First-principles data

| compound | symmetry | case | method | remark | result | experiment |
|---|---|---|---|---|---|---|
| CN₂NbTi₂ | P3̄m1, no. 164 | - | DFT (r2SCAN) | - | calculated band gap Eg 0.00 eV | - |
| FeGaO₆Sb₂ | R3, no. 146 | under biaxial strain of -3% in the (0001) plane | DFT (PBE) | - | unit-cell edge length a 5.482 Å; length of lattice vector c 14.57 Å; density 6.109 g/cm³; average nearest-neighbor distance 1.948 Å; distance from oxygen to the closest atom in its first coordination shell 1.912 Å; longest O–neighbour distance in the first coordination sphere 2.218 Å | - |
| NaCl-type SSn | - | lattice parameters set to SnSe values | DFT (r2SCAN) | - | G_VRH 27.21 GPa; Young's modulus (Voigt–Reuss–Hill average) 65.64 GPa; C11 87.60 GPa; C12 12.04 GPa; C44 21.80 GPa; Poisson's ratio (Hill) 0.206 | unstrained SSn (Pnma): shear modulus 23.11 GPa (polycrystal, 97% dense, ultrasonic speeds), Young's modulus 39.6 GPa (ultrasonic pulse echo), Poisson's ratio 0.37 (ultrasonic pulse echo) |
| O₅SbTa | Amm2, no. 38 | - | DFT (PBE) | - | electron effective mass 0.51 mₑ | - |
| O₃SnSr | Imma, no. 74 | under biaxial strain of +0.75% in the (001) plane | DFT (PBE) | - | V/N 13.8 A^3/atom | unstrained O3SnSr (Pnma): volume 13.07 Å³/atom (diffraction) |
| ordered NaTa₀.₅Nb₀.₅O₃ | P4/mmm, no. 123 | - | DFT (PBE) | - | density 5.488 g/cm³; average nearest-neighbor distance 2.149 Å; unit-cell edge length a 3.977 Å; length of lattice vector c 7.954 Å; average Na-site bond length (12 nearest neighbors) 2.812 Å | - |
| CaSnPbCl6 | P312 | +1.2% biaxial strain in the (0001) plane | HSE06@PBE | - | calculated direct band gap 3.677 eV | - |
| C₃GeSi₄ | P4̄3m, no. 215 | +1% [111] uniaxial strain, lateral dimensions fixed | LAK | doubtful | DOS within ~0.2 eV of EF 0.081 states/eV per atom | - |
| AlLiNb₂O₆ | Pmm2, no. 25 | under 4 GPa | LAK | - | calculated band gap Eg 0.00 eV | - |
| anatase O₂Ti | I4₁/amd, no. 141 | -1.5% uniaxial deformation along [001] | DFT (PBE) | - | strain averaged over the two transverse directions 0.444 % | - |
| AuIn₂Sn₂ | I4/mmm, no. 139 | - | PET-OMAD-S (machine-learned potential) | - | V/N 23.9 A^3/atom | - |
| TaCrRu2N4 | P3m1 | - | SevenNet-l3i5 (machine-learned potential) | - | V/N 10.3 A^3/atom | - |